First-principles data

orthorhombic Dy₂MnZn₂Ge₆ (space group Cmcm) by PBE → E_f -0.38 eV/atom
spinel CdAl2S4 (space group Fd-3m) by PBE (remark: doubtful: it includes the strain energy of another functional's geometry) → E_f -0.95 eV/atom
NbTi3Si8 (space group Pmm2) by PBE (remark: doubtful: it includes the strain energy of another functional's geometry) → E_f -0.52 eV/atom
Al4PAs2Sb (space group Cm) by PBEsol → E_f -0.37 eV/atom
tetragonal Rb₂PbCdI₆ (space group P4/mmm) by PET-MAD-S 1.6 (machine-learned potential) → E_f -1.23 eV/atom
Zr2TiSnTe8 (space group P2/m) by r2SCAN (remark: doubtful: it includes the strain energy of another functional's geometry) → E_f -0.71 eV/atom
hexagonal WP (space group P6₃mc) by RPBE → E_f 0.15 eV/atom
full-Heusler MoCo₂Ge by vdW-DF-cx (remark: doubtful: it includes the strain energy of another functional's geometry) → E_f 0.08 eV/atom
orthorhombic Fe₂NiCu₂ (space group Immm) by SevenNet-0 (machine-learned potential) → E_f 0.06 eV/atom
orthorhombic MoO₃ (space group Cmcm) by SCAN (remark: doubtful: it includes the strain energy of another functional's geometry) → E_f -2.07 eV/atom [lab value: MoO3 (Pnma): formation enthalpy -180 kcal/mol]
orthorhombic BaSrRu₂O₆ (space group Pmma), Pmma-type order, 67% pairs of dissimilar atoms by PBEsol → E_f -1.85 eV/atom
hexagonal TiMn₂ (space group P6₃/mmc) by PBEsol → E_f -0.33 eV/atom [lab value: formation enthalpy -87 kJ/mol (give or take 0.023, at 298 K, by drop calorimetry)]
hexagonal InScSe₃ (space group P6₃/mmc) by SevenNet-0 (machine-learned potential) → E_f -0.99 eV/atom
monoclinic TaNb₂C₃ (space group C2/m) by r2SCAN+rVV10 (remark: doubtful: it includes the strain energy of another functional's geometry) → E_f -0.61 eV/atom
InN by RPBE → E_f 0.07 eV/atom [lab value: formation enthalpy -17.6 kJ/mol (wurtzite, 298 K)]
ilmenite-type MnSnO₃ by PBE+U → E_f -2.08 eV/atom
tetragonal ordered ZnSe₀.₂₅Te₀.₇₅ (space group I4̄2m) by PBE (remark: doubtful: it includes the strain energy of another functional's geometry) → E_f -0.51 eV/atom
trigonal HfSi₄C₅ (space group P3m1) by PET-OMAD-S (machine-learned potential) → E_f -0.13 eV/atom
monoclinic ordered Ta₀.₅Nb₀.₅Al₂ (space group P2) by PET-MAD-S 1.6 (machine-learned potential) → E_f -0.16 eV/atom
tetragonal HfNbCN (space group P4/mmm) by PET-OMAD-S (machine-learned potential) → E_f -1.19 eV/atom
monoclinic Sr₂BiTaO₆ (space group P2₁/c) by PBEsol → E_f -2.53 eV/atom
rutile SnO₂ by r2SCAN (remark: doubtful: it includes the strain energy of another functional's geometry) → E_f -1.90 eV/atom [lab value: formation enthalpy -580.7 kJ/mol (tetragonal, 298 K)]
rhombohedral LiNO₃ (space group R3m) by PBE+D3 → E_f -1.09 eV/atom [lab value: LiNO3 (R-3c): formation enthalpy -483.1 kJ/mol (298 K)]
tetragonal SrPbHf₂O₆ (space group P4/mmm) by r2SCAN (remark: doubtful: it includes the strain energy of another functional's geometry) → E_f -3.26 eV/atom